Computed values

Calculations on a sheet of SSeSn (space group P3m1, no. 156) (3L) with optB88-vdW (remark: doubtful) yield a VBM depth below vacuum of 6.57 eV. With HSE06@PBE, we obtain for the (001) facet of zirconium nitride fluoride (ZrNF) (space group P2₁/c, no. 14) (slab thickness = 10.6 Å) a VBM depth below vacuum of 3.68 eV. Calculations on the (010) facet of rubidium thallium telluride RbTlTe (space group Pnma, no. 62) (slab thickness = 7.7 Å) with DFT (PBEsol) yield a VBM depth below vacuum of 3.87 eV. As measured, AlN (P63mc) has an ionisation energy of 9.5 eV (air-exposed epitaxial film, unchanged after sputter and anneal, synchrotron ARUPS). With DFT (PBE), we obtain for the (110) facet of cubic aluminum nitride (space group F4̄3m, no. 216) (slab thickness = 12.4 Å) a VBM depth below vacuum of 5.64 eV. Calculations on the (010) surface of orthorhombic MgSiN2 (space group Pna21) (16.2 Å film) with HSE06@PBE yield a VBM depth below vacuum of 6.42 eV. With DFT (PBEsol), we obtain for the (010) facet of magnesium cadmium sulfide MgCd₂S₃ (space group Imm2, no. 44) (slab thickness = 18.4 Å) a VBM depth below vacuum of 6.31 eV. With revPBE+D3(BJ), we obtain for the (112̄0) facet of Al₄AsP₂Sb (space group R3m, no. 160) (slab thickness = 8.0 Å) a VBM depth below vacuum of 5.09 eV. With DFT (LDA), we obtain for the (100) surface of anhydrite (CaSO4) (space group Cmcm) (3.5 Å film) a VBM depth below vacuum of 7.37 eV. With r2SCAN+rVV10, we obtain for the (110) facet of boron antimonide (BSb) (space group F4̄3m, no. 216) (slab thickness = 3.7 Å) a VBM depth below vacuum of 5.07 eV. With DFT (LDA), we obtain for the (11-20) surface of GaAl4As3Sb2 (space group R3m) (6.3 Å film) a VBM depth below vacuum of 5.19 eV. With DFT (PBEsol), we obtain for the (010) facet of indium gallium aluminum arsenide In₂GaAl₂As₅ (space group Cm, no. 8) (slab thickness = 8.3 Å) a VBM depth below vacuum of 5.13 eV. When GaS (P63/mmc) is measured, the ionisation energy is 6.5 eV. Calculations on a sheet of gallium(II) sulfide (GaS) (space group R3m, no. 160) (1L nanosheet) with DFT (LDA) yield a VBM depth below vacuum of 6.47 eV. With DFT (r2SCAN), we obtain for the (11-20) surface of SnGe (space group R-3m) (4.4 Å film, hydrogen-capped) a VBM depth below vacuum of 5.14 eV. With DFT (LDA), we obtain for the (112̄0) facet of cesium dichloroiodide (CsICl₂) (space group R3̄m, no. 166) (slab thickness = 15.0 Å) a VBM depth below vacuum of 5.86 eV. Experiment gives Ge2SSe (alloy, Pnma) an ionisation energy of 5.6 eV (XPS). With HSE06@PBE, we obtain for a sheet of Ge₂SSe (space group P2₁/m, no. 11) (2L) a VBM depth below vacuum of 4.99 eV. Calculations on a sheet of hafnium zirconium selenide HfZrSe₄ with hybrid DFT (HSE06) yield a VBM depth below vacuum of 6.12 eV. Calculations on the (112̄0) facet of Ge₃SSeTe (space group P3m1, no. 156) (slab thickness = 9.9 Å) with DFT (PBE) yield a VBM depth below vacuum of 4.68 eV. Calculations on a sheet of CrGeTe₃ with revTPSS yield a VBM depth below vacuum of 4.86 eV. Calculations on a sheet of Sn2S3Se (space group Pm) (3 layers) with PBE+D3(BJ) (remark: doubtful) yield a VBM depth below vacuum of 5.98 eV. With DFT (LDA), we obtain for a neutral Se vacancy (next to 2 Bi and 4 Sc) in a sheet of BiSc3Se2Te3S (20-atom cell) (remark: doubtful) a VBM depth below vacuum of 5.20 eV. With DFT (LDA), we obtain for the (11-20) surface of wurtzite MgTe (space group P63mc) (6.8 Å film) a VBM depth below vacuum of 6.07 eV. With HSE06@PBE, we obtain for a sheet of 1T-germanium diiodide (2L) a VBM depth below vacuum of 6.17 eV. Calculations on a sheet of GaInSeTe with vdW-DF-C09 (remark: doubtful) yield a VBM depth below vacuum of 4.89 eV. Calculations on a (10-10) film of indium antimonide (InSb) (≈12-Å-thick layer) with rVV10 yield a VBM depth below vacuum of 4.61 eV.